Compound & Space group & Theory & Volume per atom [Å3/atom] & lab value \\
\hline
LiInSn2O6 & R3, no. 146 & SevenNet-0+D3(BJ) (machine-learned potential) & 11.9 & - \\
MgScCo3Ni & R3m & DFT-r2SCAN & 13.3 & - \\
CaCdAl8O14 & C2, no. 5 & DFT-r2SCAN & 12.3 & - \\
potassium tetrabromopalladate(II) & I4/mmm, no. 139 & DFT-PBEsol & 33.0 & K2PdBr4 (P4/mmm): volume = 33.79 Å³/atom (diffraction) \\